CeMn2Ge2 (I4/mmm) by PET-OMat-S (machine-learned potential) => volume per atom 17.3 Å³ per atom
Si2GeSn (Cm) by r2SCAN => volume per atom 24.1 Å³ per atom
ordered In0.5Ga0.5P0.25Sb0.125As0.625 (Fmm2) by PET-OMat-S (machine-learned potential) => volume per atom 26.6 Å³ per atom
GaBAl2As2Sb2 (Cm) by PET-OMat-S (machine-learned potential) => volume per atom 23.8 Å³ per atom
ordered Sn0.25Si0.25Ge0.5O2 (P-1) by SevenNet-0 (machine-learned potential) => volume per atom 10.0 Å³ per atom
ScVTe10 (Amm2) by PBE+D3(BJ) => volume per atom 30.9 Å³ per atom
cesium lead trichloride (Amm2) by PBE => volume per atom 36.7 Å³ per atom; vs experimental value: CsPbCl3 (Pm-3m): volume 35.22 Å³/atom (diffraction)
ordered Zn0.2Hg0.8S (F222) by PET-MAD-S 1.6+D3(BJ) (machine-learned potential) => volume per atom 24.3 Å³ per atom
alpha-GeSe (Pnma) by rev-vdW-DF2 => volume per atom 23.4 Å³ per atom; vs experimental value: volume 22.57 Å³/atom (diffraction)
zirconium orthosilicate (I-4m2) by PBE => volume per atom 11.8 Å³ per atom; vs experimental value: ZrSiO4 (I41/amd): volume 10.97 Å³/atom (diffraction)
AgAl (P-6m2) by PBE => volume per atom 16.9 Å³ per atom; vs experimental value: AgAl (R-3m): volume 17.18 Å³/atom (diffraction)
Co3IrC (Pm-3m) by PET-OMat-S (machine-learned potential) => volume per atom 10.8 Å³ per atom
YSc4GaN6 (Cmmm) by PET-MAD-S 1.6 (machine-learned potential) => volume per atom 11.7 Å³ per atom
ordered Al0.25Ga0.75 (Pm-3m) by PBEsol => volume per atom 17.4 Å³ per atom
ordered ZnS0.5Se0.25Te0.25 (Pm) by r2SCAN => volume per atom 22.5 Å³ per atom
Si2CGe (R3m) by PET-MAD-S 1.6 (machine-learned potential) => volume per atom 15.2 Å³ per atom
VAu4 (I4/m) by SevenNet-l3i5 (machine-learned potential) => volume per atom 17.4 Å³ per atom
BaAg2O2 (I4_1/amd) by PBEsol => volume per atom 18.2 Å³ per atom
LaBiO2I2 (P4mm) by SevenNet-0+D3(BJ) (machine-learned potential) => volume per atom 25.2 Å³ per atom
Ba2SnAs2 (Cmc2_1) by PET-MAD-S 1.6 (machine-learned potential) => volume per atom 33.3 Å³ per atom
ordered K0.25Na0.75InTe2 (P422) by r2SCAN => volume per atom 32.7 Å³ per atom
Fe2W2Ni (Cmmm) by PET-OMat-S (machine-learned potential) => volume per atom 12.8 Å³ per atom
HfSnO4 (Cmmm) by MACE-MPA-0 (machine-learned potential) => volume per atom 12.7 Å³ per atom
Mg2HfSiAs4 (I-4) by SevenNet-l3i5 (machine-learned potential) => volume per atom 26.2 Å³ per atom